Computed values

r2SCAN+rVV10 run on Ba3OPb (Imma) finished: volume = 32.4 Å³ per atom [expt.: Ba3OPb (Pm-3m): volume 32.54 Å³/atom (diffraction)]